When TiPd3 [I4/mmm] is calculated with HISS, the average DOS within approximately ±0.4 eV of the Fermi level is 0.307 states/eV per atom.

When HgCN2 [P2_1/c] (+1.2% uniaxial strain along [001]) is calculated with r2SCAN+rVV10, the lattice constant a is 5.493 Å, the unit cell dimension b is 6.982 Å, the lattice parameter c is 6.804 Å, the density is 6.609 g/cm3, the nearest-neighbor distance averaged over all atoms is 1.434 Å and the shortest center-to-vertex distance in the N coordination polyhedron is 1.187 Å. As measured, HgCN2 (P21/c) has a = 5.552 Å (diffraction by Liu et al., on the paper's own axes).

When the lead cadmium tin telluride Pb4CdSnTe6 [P-3m1] is calculated with B1WC, the computed band gap E_g is 0.92 eV.

We ran r²SCAN on ordered Mg0.5Zn0.5Rh [Fm-3m] and found that its volume is 13.9 A^3/atom.

When Ga3BN4 [P-43m] is calculated with GGA-PBEsol, the volume is 9.8 A^3/atom.

When MgGa2Se3Te [P1] is calculated with TASK, the electron band mass is 0.33 m_0.

When Ag2FeSiS4 [Fmm2] is calculated with r²SCAN, the E_f is -0.50 eV/atom.

When the zirconium vanadium boride ZrVB4 [P6/mmm] (2 + 2 superlattice) is calculated with GGA-PBEsol, the bulk resistivity at room temperature is 12.1 μΩ cm.

We ran r2SCAN+D3(BJ)-ATM on AgYSSe [Cmm2] (+1.5% uniaxial strain along [010]) (remark: doubtful) and found that its mean clamped-ion dielectric constant is 7.537 and its n_∞ (orientational average) is 2.745.

We ran rev-vdW-DF2 on the iridium lead germanide Ir2PbGe [P-6m2] (remark: doubtful) and found that its average DOS within approximately ±0.4 eV of the Fermi level is 0.471 states/eV per atom.

We ran optPBE-vdW on Ni2LaPO [Cmcm] and found that its average DOS within approximately ±0.2 eV of the Fermi level is 0.502 states/eV per atom.

We ran r²SCAN on the sodium indium selenide NaInSe2 [P-3m1] and found that its computed minimum direct band gap is 1.778 eV.

We ran GAM on Rb2AuCl [R-3m] and found that its stiffness matrix element C13 is 10.26 GPa, its stiffness matrix element C33 is 19.29 GPa, its stiffness matrix element C44 is 9.81 GPa, its VRH Poisson's ratio is 0.285, its longitudinal wave velocity of the polycrystalline aggregate is 2.308 km s⁻¹ and its shear sound speed (polycrystalline) is 1.266 km s⁻¹.

When CaGa2Sb2O7 [R32] is calculated with r²SCAN (remark: doubtful), the harmonic average of the effective mass of holes over crystal directions is 1.466 m_0.

When Rh2PdAuNi4Ge4 [I4mm] (+1.6% biaxial strain in the (001) plane) is calculated with HSEsol, the average DOS within approximately ±0.4 eV of the Fermi level is 0.197 states/eV per atom, the E_strained − E_unstrained is 6.056 meV per atom and the half-trace of the in-plane stress tensor (compression negative) is 4.485 GPa.

We ran DFT-LDA on RbO2Cl [Cmcm] (+0.5% biaxial strain in the (001) plane) and found that its volume is 18.3 A^3/atom.

When TeAsCl [P6_3mc] (+2.4% uniaxial strain along [1-100]) is calculated with GAM, the computed minimum direct band gap is 1.194 eV.

When RhCuAl6 intermetallic [Fm-3m] is calculated with r²SCAN, the computed band gap E_g is 0.00 eV.

We ran PBEsol+DMFT on NbV3Au4Al4 [C2/m] (remark: not the ground state) and found that its largest long-lived d-shell local moment in the paramagnetic state is 2.730 μB and its max. instantaneous d moment is 3.072 μB.

We ran HSE on ZrTiNb2Si2 [P4mm] and found that its computed band gap E_g is 0.00 eV.

When ordered InP0.75Sb0.25 [Amm2] (+0.75% biaxial strain in the (100) plane) is calculated with GFN1-xTB (tight binding), the lowest ω_opt(Γ) (< 0 if imaginary) is -30.25 cm-1.

When TiRu2IrAl2 intermetallic [Cmmm] is calculated with GGA-PBEsol, the volume is 13.6 A^3/atom.

When Zn4InGaO7 [P63/mmc] (+1% uniaxial strain along [1-100]) is calculated with r²SCAN, the mean lateral strain ε_lat is -0.349 %.

We ran PET-OMAD-S (machine-learned potential) on TiNb5In2 [I4/mmm] and found that its stiffness matrix element C44 is 62.24 GPa, its VRH Poisson's ratio is 0.343, its longitudinal wave velocity of the polycrystalline aggregate is 4.821 km s⁻¹, its shear sound speed (polycrystalline) is 2.355 km s⁻¹ and its θ_D from elastic constants is 299.2 K.

We ran GGA-PBEsol on BaSr2Tl3S3Cl3 [Cm] (-1% biaxial strain in the (001) plane) and found that its E_strained − E_unstrained is 0.934 meV per atom and its half-trace of the in-plane stress tensor (compression negative) is -0.487 GPa.

We ran PET-MAD-S 1.6 (machine-learned potential) on ordered Al2SnTe0.5S0.5 [I-4] and found that its bulk modulus K is 48 GPa.

We ran HSE on TiNi5 [Cmmm] and found that its E_f is -0.17 eV/atom.

When ZnBeCd2S2Se2 [Pm] is calculated with r²SCAN, the mean separation ⟨d⟩ between zinc and its 4 closest neighbors is 2.421 Å and the mean separation ⟨d⟩ between beryllium and its 4 closest neighbors is 2.264 Å.

We ran r²SCAN on HfCs2Br5I [I4mm] (+1% uniaxial strain along [110]) and found that its volume is 38.7 A^3/atom.

We ran GGA-PBEsol on TiAu4Zn3 intermetallic [P4/mmm] (remark: without LO-TO splitting) and found that its top zone-centre optical mode is 228 cm-1.

We ran r²SCAN on PtKO6I [P312] and found that its lowest ω_opt(Γ) (< 0 if imaginary) is 107.4 cm-1, its mean clamped-ion dielectric constant is 3.790, its n_∞ (orientational average) is 1.947 and its n_e − n_o is -0.561.

When Y2CuAgSn intermetallic [Amm2] (at 4 GPa) is calculated with r2SCAN+SOC, the average DOS within approximately ±0.2 eV of the Fermi level is 0.664 states/eV per atom.